Simulation summary

The (100) facet of NbCu2 (I4/mmm) (thickness t = 5.4 Å) was studied in r2SCAN+SOC, where its calculated band gap equals 0.00 eV.

Within DFT (PBEsol), V4In2CN (P-3m1) is found to have a calculated band gap of 0.00 eV.

Within r2SCAN+D3(BJ)+SOC, HfZrVSe6 (R3) is found to have a calculated band gap of 0.00 eV.

Within hybrid DFT (HSE06), the (001) facet of ZrAg4 (Immm) (thickness t = 7.3 Å) is found to have a calculated band gap of 0.00 eV.

A sheet of GeS (P63mc) (2-layer) was studied in hybrid DFT (HSE06), where its calculated band gap equals 1.77 eV. In experiments on GeS (Pnma), the band gap is 1.6 eV (nanostructure, 60 layers, absorption edge).

Within DFT (r2SCAN), the (010) surface of Cs2SrZn2Se4 (C2/m) (8.5 Å film) is found to have a calculated band gap of 1.87 eV.

The (110) facet of MnFe2CoNi2 (P4mm) (thickness t = 3.5 Å) was studied in HSEsol, where its calculated band gap equals 0.00 eV.

Within mBEEF, the (100) surface of TaMoO4 (I41md) (10.3 Å film) is found to have a calculated band gap of 0.00 eV.

Ru2PtGa3 (P4/mmm) was studied in r2SCAN+rVV10+SOC, where its calculated band gap equals 0.00 eV.

Within r2SCAN+SOC, ZrNbW2N4 (P-6m2) is found to have a calculated band gap of 0.00 eV.

Within HISS, the (001) surface of AgAl (Fd-3m) (6.0 Å film) is found to have a calculated band gap of 0.00 eV.

A sheet of MoTlOI4 (C2) (2 layers) was studied in HISS (remark: not the ground state), where its calculated band gap equals 1.49 eV.

Within DFT (PBEsol), a (100) film of Ba2PtPd (about 11 Å thick (on the ordered crystal's own axes), with Au for the outermost Pd) is found to have a calculated band gap of 0.00 eV.

Within DFT (r2SCAN), Sr5N2Se2 (C2/m) is found to have a calculated band gap of 1.04 eV.

Within r2SCANh, Zn2NF (Fddd) is found to have a calculated band gap of 1.39 eV. Experiment gives Zn2NF (phase not stated) a band gap of 2.8 eV.

Within DFT (r2SCAN), Zr2Ti3VN8 (Cm) is found to have a calculated band gap of 0.00 eV.

Within PBEsol+DMFT, TaFe2Pt (I-4m2) is found to have a calculated band gap of 0.00 eV.

The (010) surface of RbCaBrI2 (P21/m) (6.9 Å film) was studied in GAM, where its calculated band gap equals 3.07 eV.

The (10-10) facet of Sc4Rh2CoPd (R-3m) (thickness t = 3.9 Å) was studied in hybrid DFT (HSE06), where its calculated band gap equals 0.00 eV.

Within HSE06+D3, a sheet of AsNbO4 (P-1) (1 layer) is found to have a calculated band gap of 4.33 eV.

The (10-10) facet of AuNiBi2 (P-3m1) (thickness t = 11.3 Å) was studied in HSEsol+SOC, where its calculated band gap equals 0.00 eV.

Within DFT (LDA), a (010) film of Pt2B (approx. thickness 8 Å, Pd instead of the outermost Pt) is found to have a calculated band gap of 0.00 eV.

Within hybrid DFT (HSE06), Mg2SnSiAs4 (I-4) is found to have a calculated band gap of 1.87 eV.

The (11-20) facet of CaZnOS (P63mc) (thickness t = 5.6 Å) was studied in hybrid DFT (HSE06), where its calculated band gap equals 3.76 eV. In the lab, bulk CaZnOS (P63mc) shows a band gap of 3.7 eV (experimental value quoted from Sambrook et al. 2007).

Sr2PoS (P4/mmm) was studied in hybrid DFT (HSE06), where its calculated band gap equals 2.57 eV.

A (010) film of MoPt5 (approx. thickness 12 Å, Au instead of the outermost Pt) was studied in hybrid DFT (HSE06), where its calculated band gap equals 0.00 eV.

Cs2H2SSe (P-1) was studied in r2SCAN+D3(BJ), where its calculated band gap equals 3.36 eV.

Within OFR2, the (110) facet of NbRhAl2 (P4/mmm) (thickness t = 10.4 Å) is found to have a calculated band gap of 0.00 eV.

The (110) facet of NbRh4Al5 (P4/mmm) (thickness t = 8.3 Å) was studied in hybrid DFT (HSE06), where its calculated band gap equals 0.00 eV.

Within hybrid DFT (HSE06), the (101) facet of Fe4Rh5Zn (P4/mmm) (thickness t = 11.6 Å) is found to have a calculated band gap of 0.00 eV.

A (10-11) film of MgSnP (~8 Å thick, indexed on the ordered crystal's axes) was studied in hybrid DFT (HSE06), where its calculated band gap equals 0.00 eV.

Hf2PdH2 (I4/mmm) was studied in r2SCAN+SOC, where its calculated band gap equals 0.00 eV.